First-principles data

We ran r²SCAN on Mn2P (I4/mcm) and found that its volume is 11 Å³ per atom. Experimentally, Mn2P (P-62m) has a volume of 12.26 Å³/atom (diffraction).
We ran PET-OMat-S (machine-learned potential) on FePt3Pd8 (P2/m) and found that its volume is 15 Å³ per atom.
We ran MACE-MPA-0 (machine-learned potential) on Ag2CuAu9 (C2/m) and found that its volume is 18 Å³ per atom.
When Ba2Ca2SbBiS (I4mm) is calculated with HSE, the volume is 36 Å³ per atom.
We ran revTPSS on Rb2CaSe2O8 (R-3m) and found that its volume is 16 Å³ per atom.
When B2 CsBr (-0.8% (110) biaxial strain) is calculated with vdW-DF2, the volume is 43 Å³ per atom.
We ran rev-vdW-DF2 on SnIBr2 (C2/m) (-3% (001) biaxial strain) and found that its volume is 40 Å³ per atom.
We ran PET-OMat-S (machine-learned potential) on PuAu5 (P6/mmm) and found that its volume is 21 Å³ per atom.
We ran GGA-PBEsol on Sn2CrTe2F2 (P-4m2) (+1.5% (001) biaxial strain) (remark: not the ground state) and found that its volume is 22 Å³ per atom.
We ran GGA-PBEsol on Ba4ZrTaRu2O12 (R-3m) (-0.5% biaxial strain in the (0001) plane) and found that its volume is 14 Å³ per atom.
When MgCd2Se3 (P3m1) is calculated with WC, the volume is 27 Å³ per atom.
We ran PBEsol+D3(BJ) on ZnTe (P6422) and found that its volume is 24 Å³ per atom. Experiment gives ZnTe (F-43m) a volume of 28.22 Å³/atom (diffraction).
We ran GGA-PBEsol on In3Al3P4As2 (P3m1) (+1% biaxial strain in the (0001) plane) and found that its volume is 24 Å³ per atom.
When Cu3Al5 (C2/m) is calculated with EAM (force field), the volume is 13 Å³ per atom.
We ran GGA-PBEsol on RuIrNi3Al5 (Cm) and found that its volume is 13 Å³ per atom.
We ran HSE on Ti3Mo4 (I4/mmm) and found that its volume is 16 Å³ per atom.